ReTeSe [P-1]; r2SCAN+rVV10; ρ 9.20 g/cc; cohesive energy 4.69 eV atom⁻¹
Pd grown at 50 ML/s on Pd(100) held at 600 K; PBE barriers and bonds in kinetic Monte Carlo; log₁₀ of the island number density in cm⁻² 12.57; relative exposed seed area (1 ML deposited) 7.15 %
CrB-type VB; GGA-PBE; ρ 5.65 g/cc; signed distance to the hull of all other phases (positive above) -53 meV per atom; cohesive energy 6.67 eV atom⁻¹; electronic density of states at the Fermi level N(E$_{F}$) 0.31 per eV per atom [experiment: density = 5.62 g/cm³ (X-ray density)]
K2TiF6 [P63mc]; r²SCAN; volume per atom 14.9 Å3/atom [experiment: K2TiF6 (P-3m1): volume = 14.63 Å³/atom (diffraction)]
KBrCl$_{2}$ [Pnma]; r2SCAN+rVV10; net spin moment 0.00 μB/atom
Ba$_{3}$Sc$_{4}$O$_{9}$ [R-3]; r²SCAN; volume per atom 14.4 Å3/atom
GeSe [Pmn2$_{1}$]; r2SCAN+D4; heat of formation -0.19 eV atom⁻¹ [experiment: GeSe (Pnma): formation enthalpy = -50.3 kJ/mol, or -0.261 eV/atom (298.15 K, fluorine combustion calorimetry)]
Ca$_{3}$InP$_{3}$ [Pnma], missing phosphorus atom; the study of a defect in HSE06 (on r2SCAN's structures); HSE06 energy separation between the deepest anion vacancy level and the nearer band edge 0.19 eV
La$_{2}$PdAg [Amm2]; GGA-PBEsol; volume per atom 26.0 Å3/atom
ordered Cs$_{0.5}$Li$_{0.5}$O [Cmme]; r2SCAN+rVV10; heat of formation -1.37 eV atom⁻¹
LaIrAl4Si2 [P4/mmm], (001) surface; PET-MAD; transition-state energy for H$_{2}$ dissociation (MLIP energies and geometries) 0.32 eV; MLIP molecular adsorption energy of H$_{2}$ (MLIP-relaxed structures) -0.11 eV; co-adsorption energy of neighbouring H$_{2}$ fragments from a machine-learning interatomic potential at its own optimised geometries 0.05 eV
RaBaPt$_{2}$P$_{2}$ [P2$_{1}$]; r²SCAN; volume per atom 25.8 Å3/atom
LuPt$_{2}$Si$_{2}$(101) [I4/mmm]; r2SCAN+rVV10; vacuum work function 3.79 eV
LiAlO2 [R-3m]; G0W0 from r2SCAN; G0W0-corrected r2SCAN minimum direct band gap 9.78 eV; ΔE$_{g}$ (direct minus fundamental, G0W0 from r²SCAN) 0.00 eV
rhombohedral Ni$_{3}$S$_{2}$; GGA-PBE; calculated bandgap 0.00 eV [experiment: band gap = 0 eV (a metal, no gap)]
AlHF$_{2}$ [C2/c]; HSE06; calculated lowest direct bandgap 7.34 eV